Simulation summary

The Pt(i)^0 defect in trigonal Pt5S2Se8 in P-3m1 (45 atoms/cell) was studied in PBE+D3(BJ), where its largest host-atom relaxation distance equals 0.362 angstrom. Within GGA-PBE, a neutral Ga-on-Li antisite in LiGaSe2 in R3m (28-atom cell, from the pure elements) is found to have an energy of formation of 1.48 eV. Within rev-vdW-DF2, Mo2S3Se in P21/m is found to have a cell volume per atom of 18.6 Å3/atom. A 2D sheet of rhombohedral WSTe in R3m (1 layer thick) was studied in rev-vdW-DF2 (remark: doubtful), where its ionization potential equals 5.80 eV. Within GGA-PBE, the N(O) defect (site 5 of 5) in monoclinic Y2GeSiO7 in Cm (1 out of 21) is found to have a total spin magnetic moment of the cell of 1 μB. Within r2SCAN meta-GGA, a neutral Te-on-Nb antisite in NbWTe4 in P-6m2 (24-atom cell) is found to have a DOS near EF (about ±0.4 eV) of 0.376 states/eV per atom. Within GGA-PBEsol, the N(O) defect (site 3 of 4) in monoclinic K6Si2O7 in P2_1/c (1 out of 14) is found to have a total spin magnetic moment of the cell of 1 μB and a highest spin moment of any atom of 0.484 μB. orthorhombic TiHfO4 in Pmc2_1 was studied in MACE-MPA-0+D3(BJ) (machine-learned potential), where its modulus of rigidity (Hill average) equals 25.89 GPa and its E_VRH equals 70.79 GPa. A 2D sheet of rhombohedral BN (1 layer thick) was studied in DFT-LDA, where its hole effective mass (harmonic mean over directions) equals 0.618 m_0. A sheet of Fe4S2TeSe was studied in SevenNet-0 (machine-learned potential) (remark: doubtful: the cell and its end members may not have kept one structure), where its alloy formation energy referenced to the corresponding Fe2SSe and Fe2STe sheets equals 2.496 meV/atom. A 2D sheet of triclinic As2S3 in P-1 (1 layer thick) was studied in PBE+D3(BJ), where its hole effective mass (harmonic mean over directions) equals 1.101 m_0. Within GGA-PBEsol, the Al(Sn) defect in tetragonal SnMg2SiN4 in I-4 (1 out of 4) is found to have a total spin magnetic moment of the cell of 0.935 μB and a highest spin moment of any atom of 0.084 μB. Within r2SCAN meta-GGA, the (010) facet of monoclinic SnCu2S3 (16.9 Å thick film) (remark: doubtful: it includes the strain energy of another functional's geometry) is found to have a surface energy γ of 0.51 J m-2. InAuPdSn in P3m1 was studied in PET-MAD-S 1.6 (machine-learned potential), where its bulk modulus B equals 89 GPa. Within GGA-PBE, a neutral Al vacancy in BAlSb2 in R3m (28-atom cell) is found to have a mean radial displacement of the defect's first coordination shell (positive outward) of -0.326 angstrom and a largest host-atom relaxation distance of 0.419 angstrom. orthorhombic TiHfN in Cmmm was studied in PET-MAD-S 1.6 (machine-learned potential), where its lowest optical-branch frequency at the BZ center (negative for an imaginary mode) equals 26.60 cm-1. Within DFT-LDA, a sheet of Bi2Br3I3 (remark: doubtful) is found to have a conduction band minimum below the vacuum level of 4.41 eV. The (100) facet of tetragonal Al2GaAs3 in I-4m2 (4.0 Å thick film) was studied in GGA-PBE, where its calculated band-gap energy equals 1.76 eV. The (110) facet of CsCl-type FeCo (7.9 Å thick film) was studied in GGA-PBE (remark: doubtful: it includes the strain energy of another functional's geometry), where its surface energy γ equals 2.61 J m-2. zinc-blende SnC in F-43m was studied in r2SCAN meta-GGA, where its cell volume per atom equals 16.1 Å3/atom. rhombohedral Al3In2As5 in R3m was studied in PBE+D3(BJ), where its calculated widest band gap in the vicinity of the Fermi level equals 0.574 eV and its calculated HOMO-LUMO gap equals 0.574 eV. Measurements on undoped Cr2CdSe4 (Fd-3m) find a band gap of 1.16 eV (20 K). Within r2SCAN meta-GGA, the As(Se) defect in tetragonal Cr2CdSe4 in I4_1/amd (1 out of 16) is found to have a calculated widest band gap in the vicinity of the Fermi level of 0.613 eV and a calculated HOMO-LUMO gap of 0.000 eV. MnNiF4 in Cmmm was studied in GGA-PBEsol, where its highest spin moment of any atom equals 3.999 μB. Within PBE0@PBE, the (11-20) facet of rhombohedral CaBaF4 in R-3m (8.3 Å thick film) is found to have a calculated band-gap energy of 8.20 eV.